Calculated properties

Crystal; Space group; System; Functional; Result; lab value
SrBi2O4; C2/m, No. 12; -; r2SCAN+D3(BJ); "unit-cell parameter a 19.27 angstrom; b 4.329 angstrom; cell length c 6.036 angstrom; ρ_calc 7.529 g/cm3; average nearest-neighbor distance 2.126 angstrom; conventional unit cell angle β 93.91 degrees"; a = 19.301, b = 4.356, c = 6.105 Å (X-ray powder diffraction, on the paper's own axes), density 7.392 g/cm³ (from XRD lattice parameters)
NbCu2; P6/mmm, No. 191; -; r²SCAN; "unit-cell parameter a 4.259 angstrom; cell length c 2.586 angstrom; ρ_calc 8.990 g/cm3; average nearest-neighbor distance 2.502 angstrom; average distance between Cu and its 11 nearest neighbours 2.656 angstrom"; -
Y2O2Se; P-3m1, No. 164; +3.6% biaxial strain in the (0001) plane; r²SCAN; "unit-cell parameter a 3.970 angstrom; cell length c 6.635 angstrom; ρ_calc 5.294 g/cm3; average nearest-neighbor distance 2.375 angstrom; shortest bond length from O to its first coordination sphere 2.218 angstrom; largest O–ligand distance in the first coordination shell 2.356 angstrom"; -
Ba2ZrPbO6; Fm-3m, No. 225; -0.5% uniaxial strain along [111]; r²SCAN; "unit-cell parameter a 8.476 angstrom; ρ_calc 7.298 g/cm3; average nearest-neighbor distance 2.271 angstrom; shortest bond length from Ba to its first coordination sphere 2.989 angstrom; largest Ba–ligand distance in the first coordination shell 3.003 angstrom; average lateral strain 0.136 %"; -
Zr3NiAuCuAl3; P-6, No. 174; -; r²SCAN; "unit-cell parameter a 6.637 angstrom; cell length c 4.002 angstrom; ρ_calc 7.330 g/cm3; average nearest-neighbor distance 2.605 angstrom"; -
InAlPSb; Pmm2; at 0.5 GPa; r²SCAN; "unit-cell parameter a 4.201 angstrom; b 4.274 angstrom; cell length c 6.024 angstrom; ρ_calc 4.522 g/cm3; average nearest-neighbor distance 2.523 angstrom; shortest bond length from Al to its first coordination sphere 2.436 angstrom"; -
Zr2TaNbGe2; Immm, No. 71; +3% biaxial strain in the (001) plane; r²SCAN; "unit-cell parameter a 3.958 angstrom; b 4.012 angstrom; cell length c 14.69 angstrom; ρ_calc 8.563 g/cm3; average nearest-neighbor distance 2.807 angstrom; shortest bond length from Nb to its first coordination sphere 2.817 angstrom"; -
In2Te5; I4/m, No. 87; -1.5% biaxial strain in the (001) plane; r²SCAN; "unit-cell parameter a 8.130 angstrom; cell length c 7.456 angstrom; ρ_calc 5.846 g/cm3; average nearest-neighbor distance 2.862 angstrom; shortest bond length from In to its first coordination sphere 2.833 angstrom; largest In–ligand distance in the first coordination shell 2.833 angstrom"; -
Ti2VSi2Ge; Cmmm, No. 65; -; r²SCAN; "unit-cell parameter a 3.549 angstrom; b 4.313 angstrom; cell length c 11.21 angstrom; ρ_calc 5.333 g/cm3; average nearest-neighbor distance 2.549 angstrom"; -
Ga2Te5; I4/m, No. 87; +2.4% uniaxial strain along [001]; r²SCAN; "unit-cell parameter a 8.108 angstrom; cell length c 7.085 angstrom; ρ_calc 5.543 g/cm3; average nearest-neighbor distance 2.717 angstrom; shortest bond length from Te to its first coordination sphere 2.663 angstrom; largest Te–ligand distance in the first coordination shell 3.039 angstrom"; unstrained Ga2Te5 (tetragonal, I4/m): a = 7.913, c = 6.848 Å, density 5.85 g/cm³ (single crystal, directly measured density)
ZnIn2SnAs4; I-42m; -; r²SCAN; "unit-cell parameter a 5.984 angstrom; cell length c 12.01 angstrom; ρ_calc 5.510 g/cm3; average nearest-neighbor distance 2.538 angstrom"; -
Cu2HgGeS3Se; Cm, No. 8; -; r²SCAN; "unit-cell parameter a 7.895 angstrom; b 7.879 angstrom; cell length c 6.594 angstrom; ρ_calc 5.775 g/cm3; average nearest-neighbor distance 2.320 angstrom; conventional unit cell angle β 126.2 degrees"; -
Ca3Ga2P4; C2/c, No. 15; -; r²SCAN; "unit-cell parameter a 12.62 angstrom; b 9.852 angstrom; cell length c 6.453 angstrom; ρ_calc 3.176 g/cm3; average nearest-neighbor distance 2.529 angstrom; conventional unit cell angle β 91.01 degrees"; density 3.174 g/cm³ (monoclinic, single crystal, 200 K, X-ray density)
InAlSb2; P3m1; -1.5% biaxial strain in the (0001) plane; r²SCAN; "unit-cell parameter a 4.419 angstrom; cell length c 7.456 angstrom; ρ_calc 5.074 g/cm3; average nearest-neighbor distance 2.704 angstrom; shortest bond length from Sb to its first coordination sphere 2.675 angstrom; largest Sb–ligand distance in the first coordination shell 2.832 angstrom"; -
LaRuNi; Imma; -; r²SCAN; "unit-cell parameter a 5.076 angstrom; b 5.310 angstrom; cell length c 7.808 angstrom; ρ_calc 9.427 g/cm3; average nearest-neighbor distance 2.736 angstrom"; -
Hf4Cr; I4/m, No. 87; at 6 GPa; r²SCAN; "unit-cell parameter a 7.648 angstrom; cell length c 3.257 angstrom; ρ_calc 13.36 g/cm3; average nearest-neighbor distance 2.706 angstrom; mean distance between the chromium site and the 8 closest atoms 2.706 angstrom"; -